Computed values

At the r²SCAN+SOC level, Hg3ZnSe2Te2 (R3m) shows a volume of 30.5 Å³ per atom.
According to DFT (r2SCAN), MgZn5Se2Te4 (P3m1, #156) has a volume of 27.3 Å³ per atom.
At the DFT (r2SCAN) level, YZrCu2 (Fm-3m) shows a volume of 18.9 Å³ per atom.
According to CHGNet 0.3.0 (machine-learned potential), stannite Cu2ZnGeS4 (I-42m) has a volume of 19.1 Å³ per atom.
According to SevenNet-l3i5 (machine-learned potential), VAu4 (C2/m) has a volume of 17.4 Å³ per atom.
At the r²SCAN+D3(BJ) level, SnHfSSe3 (P3m1, #156) shows a volume of 24.9 Å³ per atom.
According to DFT (r2SCAN), PtTe (P63/mmc, #194) has a volume of 21.9 Å³ per atom. In the lab, PtTe (P63/mmc) shows a volume of 19.93 Å³/atom (diffraction).
According to MACE-MPA-0+D3(BJ) (machine-learned potential), antiperovskite Sr3SnO (Pm-3m) (+1.6% uniaxial strain along [001]) has a volume of 26.8 Å³ per atom.
According to AM05, ScHfAu4 (P4/mmm, #123) has a volume of 17.8 Å³ per atom.
At the DFT-LDA level, Ag2CaSnS4 (I-42m, #121) shows a volume of 24.2 Å³ per atom.
At the LAK level, Ba2BeN2 (I4/mmm, #139) shows a volume of 21.0 Å³ per atom.
According to DFT-LDA, ZnMn4S2Te3 (R3m, #160) has a volume of 23.5 Å³ per atom.
According to MACE-MPA-0+D3(BJ) (machine-learned potential), Rb2PtS2 (Immm, #71) has a volume of 25.6 Å³ per atom. Measurements on it find a volume of 26.33 Å³/atom (diffraction).
According to DFT (PBEsol), ordered Ta0.5Nb0.5Cr2 (I-4m2, #119) has a volume of 13.5 Å³ per atom.
At the SevenNet-0 (machine-learned potential) level, cadmium metasilicate (CdSiO3) (R-3, #148) shows a volume of 10.7 Å³ per atom. As measured, CdSiO3 (P21/c) has a volume of 12.62 Å³/atom (293 K, diffraction).
According to DFT (PBEsol), ordered MgS0.5Se0.5 (R-3m, #166) has a volume of 18.7 Å³ per atom.
According to DFT (PBEsol), CdHg2ZnS3Se (Pm) has a volume of 24.3 Å³ per atom.
According to DFT (PBEsol), AgAlSiSe4 (I-4, #82) has a volume of 23.7 Å³ per atom.
According to hybrid DFT (HSE06), Pd4ZnGaP (P4/mmm, #123) has a volume of 14.7 Å³ per atom.
At the SCAN+rVV10 level, NbBS (R-3m, #166) shows a volume of 14.1 Å³ per atom.
At the hybrid DFT (HSE06) level, Ta6Zn2GaAl3 (C2, #5) shows a volume of 16.3 Å³ per atom.
According to MACE-MPA-0 (machine-learned potential), Cd3In3P3SeS2 (Cm, #8) has a volume of 26.8 Å³ per atom.
At the DFT (PBEsol) level, Tl2SBr5Cl (I4mm, #107) shows a volume of 27.9 Å³ per atom.
According to DFT (r2SCAN), BaCaBi2O4I2 (Amm2) has a volume of 23.6 Å³ per atom.